{"compound": "Co₃Pt₂Cu₃Al₈", "space_group": "Pmm2", "method": "PBEsol", "calculated energy gap [eV]": 0.0}
{"compound": "(0 1 0)-oriented LaLuO₃ surface", "space_group": "P2₁/m", "system": "7.5 Å film", "observed": "bulk LaLuO3 (perovskite, Pnma): optical gap 5.6 eV", "method": "PBEsol", "remark": "doubtful: the cells may differ in a second way, such as a distortion that only some of them made, so their differences needn't come from the stated change", "calculated energy gap [eV]": 2.8}
{"compound": "Sr₂Pd₃Pt", "space_group": "R3̄m", "method": "r²SCAN+rVV10", "calculated energy gap [eV]": 0.0}
{"compound": "(112̄0)-oriented MgGeN₂ surface", "space_group": "P3m1", "system": "9.6 Å film", "observed": "MgGeN2 (Pna21): band gap 4.28 eV (film, optical transmittance)", "method": "HSE06+D3(BJ)", "calculated energy gap [eV]": 2.0}